Calculated properties

## In2AlPSb2 (No. 12)
r²SCAN results
density of states within about 0.4 eV of the Fermi level: 0.276 states/eV per atom

## face-centered cubic ruthenium
PBEsol results
bulk modulus: 338 GPa
experiment: Ru (P63/mmc): bulk modulus = 320.8 GPa (300 K)

## cubic perovskite calcium stannate
r²SCAN results
calculated band gap: 2.57 eV
experiment: CaSnO3 (Pnma): band gap = 4.4 eV (powder, diffuse reflectance)

## YbScSi2 (No. 38), under biaxial strain of -0.75% in the (100) plane
PBE results
lattice constant a: 3.760 Å
lattice constant b: 4.182 Å
lattice constant c: 10.31 Å
density: 5.617 g/cm³
mean distance to the nearest neighbour: 2.648 Å
shortest distance from Si to its first shell of neighbours: 2.425 Å

## tetragonal γ-lithium aluminate, under biaxial strain of +0.5% in the (001) plane
PBEsol results
hole mass (harmonic mean over directions): 2.551 m_e
energy relative to the unstrained cell: 0.146 meV/atom
mean in-plane stress, positive in tension: 0.755 GPa

## SnO (tin monoxide) (No. 31)
r²SCAN+SOC results
remark: doubtful: it includes the strain energy of another functional's geometry
energy relative to the P4/nmm structure: 81.57 meV/atom

## AuAlBr4 (No. 166)
PBE+D3(BJ) results
volume: 25.1 Å³ per atom

## Y3Hf3CoHg2 (No. 38), uniaxially strained by -2.4% along [010]
RPBE results
density of states within about 0.2 eV of the Fermi level: 1.272 states/eV per atom

## Cd3Al2SiO8 (No. 8)
SevenNet-0 (machine-learned potential) results
remark: without LO-TO splitting
highest zone-center phonon: 764 cm⁻¹

## Ga2AlAs3 (Cm)
GFN1-xTB (tight binding) results
volume: 23.2 Å³ per atom

## GeSb2SeTe3, 2D sheet, both in-plane lattice constants changed by +1%
HSE06@PBE results
remark: doubtful
electron affinity: 3.79 eV

## TiTaSiGe (No. 31)
LDA (VWN) results
density of states within about 0.2 eV of the Fermi level: 0.636 states/eV per atom

## Y2SeTe2 (P-6m2)
HSEsol results
calculated smallest direct gap: 2.112 eV

## rutile germanium dioxide
PBEsol results
density: 6.106 g/cm³
lattice constant a: 4.435 Å
lattice constant c: 2.893 Å
experiment: density = 6.239 g/cm³ (tetragonal, 298 K), a = 4.396 Å (298 K, X-ray powder diffraction)

## alpha-magnesium
RPBE results
density of states within about 0.2 eV of the Fermi level: 0.439 states/eV per atom
Drude plasma energy (mean over directions): 7.623 eV
Drude plasma energy (in the basal plane): 7.437 eV
Drude plasma energy (along c): 7.981 eV
resistivity times mean free path, ρλ (mean over directions): 9.631 10⁻¹⁶ Ω m²
resistivity times mean free path, ρλ (in the basal plane): 9.943 10⁻¹⁶ Ω m²

## Cr2I2ClBr3, 2D sheet, both in-plane lattice constants changed by -0.5%
r²SCAN results
largest spin moment on one atom: 3.087 μB
energy relative to the unstrained cell: 0.392 meV/atom
mean in-plane stress, positive in tension: -0.221 N/m

## Hf3TiN4 (Pm-3m)
MACE-MPA-0 (machine-learned potential) results
shear modulus (Hill average): 136.8 GPa
Young's modulus (Hill average): 352.8 GPa
elastic constant C11: 512.1 GPa
elastic constant C12: 164.1 GPa
elastic constant C44: 116.3 GPa
Poisson's ratio (Hill average): 0.290

## HfCSe4 (No. 12)
PBE results
remark: doubtful: it includes the strain energy of another functional's geometry
formation energy: -0.07 eV per atom

## PbGe3Se4 (No. 6), under biaxial strain of +1.5% in the (001) plane
B3LYP results
calculated smallest direct gap: 1.976 eV

## SnGeSi2O8 (Imm2), +1% biaxial strain in the (001) plane
rigid-ion Morse (force field) results
volume: 9.7 Å³ per atom

## Mn4C2AsCl (P-6m2)
SevenNet-0 (machine-learned potential) results
volume: 11.2 Å³ per atom

## YPt2InSb (No. 129)
r²SCAN results
volume: 22.4 Å³ per atom

## TiWAl6 (No. 123), -2.4% equibiaxial strain in (001), other strain components zero
PBE results
remark: without LO-TO splitting
highest zone-center phonon: 402 cm⁻¹

## PbSnSTe (No. 59), uniaxially strained by -1.2% along [001]
PBE results
volume: 29.8 Å³ per atom